The point defect Cl_O in ordered Mg0.25Zn0.75O [I222] (-1.5% biaxial strain in the (100) plane, 1/16 doping) was studied in PBEsol+D3(BJ), where its computed largest eigenvalue gap in the neighborhood of the Fermi level equals 1.103 eV and its computed energy of the lowest unoccupied state relative to the highest occupied state equals 0.000 eV. As measured, Mg0.25Zn0.75O (alloy, P63mc) has a band gap of 3.83 eV (film, optical absorption).
Within LDA, ordered SnS0.25Se1.75 [Pm] is found to have a computed largest eigenvalue gap in the neighborhood of the Fermi level of 0.381 eV and a computed energy of the lowest unoccupied state relative to the highest occupied state of 0.381 eV.
ordered CdS0.5Se0.5 [P3m1] was studied in HSE06@PBE, where its computed largest eigenvalue gap in the neighborhood of the Fermi level equals 1.383 eV and its computed energy of the lowest unoccupied state relative to the highest occupied state equals 1.383 eV.
SnSi5 [I-4m2] was studied in PW91, where its computed largest eigenvalue gap in the neighborhood of the Fermi level equals 0.286 eV and its computed energy of the lowest unoccupied state relative to the highest occupied state equals 0.286 eV.
The point defect Pb_Ga in ordered In0.25Ga0.25Al0.5N [P-42m] (site fraction 1/4) was studied in HSE03 (remark: doubtful: the moment doesn't fit the electron count, so bands are partly filled on this k-mesh), where its computed largest eigenvalue gap in the neighborhood of the Fermi level equals 1.410 eV, its computed energy of the lowest unoccupied state relative to the highest occupied state equals 0.000 eV, its total spin magnetic moment of the cell equals 0.750 μB and its highest spin magnetic moment among all atomic sites equals 0.119 μB.
Within WC, C1 Si1 [C2/m] is found to have a computed largest eigenvalue gap in the neighborhood of the Fermi level of 0.332 eV and a computed energy of the lowest unoccupied state relative to the highest occupied state of 0.332 eV. As measured, C1 Si1 (phase not stated) has a band gap of 2.86 eV (single crystal, 300 K, optical absorption).
Within HSE06@PBE, SiGe [P1] is found to have a computed largest eigenvalue gap in the neighborhood of the Fermi level of 1.123 eV and a computed energy of the lowest unoccupied state relative to the highest occupied state of 1.123 eV. Experiment gives Si0.5Ge0.5 (alloy, amorphous) an optical gap of 1.45 eV (film, hydrogenated a-Si,Ge:H, about 50 at.% Ge, glow discharge, Tauc plot).
ordered Hg0.125Zn0.875S0.75Te0.25 [P3m1] was studied in GGA-PBE, where its computed largest eigenvalue gap in the neighborhood of the Fermi level equals 0.304 eV and its computed energy of the lowest unoccupied state relative to the highest occupied state equals 0.304 eV.
A neutral C vacancy (4-fold site) in SnSi2C3 [Imm2] (30-atom cell) was studied in rev-vdW-DF2, where its computed largest eigenvalue gap in the neighborhood of the Fermi level equals 0.872 eV and its computed energy of the lowest unoccupied state relative to the highest occupied state equals 0.437 eV.
Within r²SCAN, the point defect Te_Se in kieserite-type MgH2SeO5 (site fraction 1/4) is found to have a computed largest eigenvalue gap in the neighborhood of the Fermi level of 3.510 eV and a computed energy of the lowest unoccupied state relative to the highest occupied state of 3.510 eV.
Within HSEsol, a neutral P vacancy in NbPO5 [P4/nmm] (28-atom cell) is found to have a computed largest eigenvalue gap in the neighborhood of the Fermi level of 1.723 eV, a computed energy of the lowest unoccupied state relative to the highest occupied state of 1.100 eV, a total spin magnetic moment of the cell of 5 μB and a highest spin magnetic moment among all atomic sites of 1.017 μB.
Within GGA-PBE, Ag1 Cl2 Li1 [C2/m] is found to have a computed largest eigenvalue gap in the neighborhood of the Fermi level of 1.996 eV and a computed energy of the lowest unoccupied state relative to the highest occupied state of 1.996 eV.
Within r²SCAN, the point defect Ta_Hf in Hf1 O3 Sr1 [Pnma] (25% Ta-doped) is found to have a computed largest eigenvalue gap in the neighborhood of the Fermi level of 3.891 eV and a computed energy of the lowest unoccupied state relative to the highest occupied state of 0.000 eV. In experiments on Hf1 O3 Sr1 (Pnma), the band gap is 6.1 eV (film, spectroscopic ellipsometry).
Within revPBE, the point defect In_Zn (site 3 of 3) in Mg1 O6 Zn5 [R3] (site fraction 1/10) is found to have a computed largest eigenvalue gap in the neighborhood of the Fermi level of 0.955 eV and a computed energy of the lowest unoccupied state relative to the highest occupied state of 0.000 eV.
Within PBE+D3(BJ), the neutral point defect V_Si in ordered Ge0.5Si0.5O2 [C222_1] (periodic cell with 24 atoms) is found to have a computed largest eigenvalue gap in the neighborhood of the Fermi level of 2.021 eV and a computed energy of the lowest unoccupied state relative to the highest occupied state of 1.262 eV.
Within HSE06@PBE, the neutral point defect V_S (site 4 of 7) in ordered SnS1.75Se0.25 [Pm] (periodic cell with 24 atoms) is found to have a computed largest eigenvalue gap in the neighborhood of the Fermi level of 1.037 eV and a computed energy of the lowest unoccupied state relative to the highest occupied state of 1.037 eV.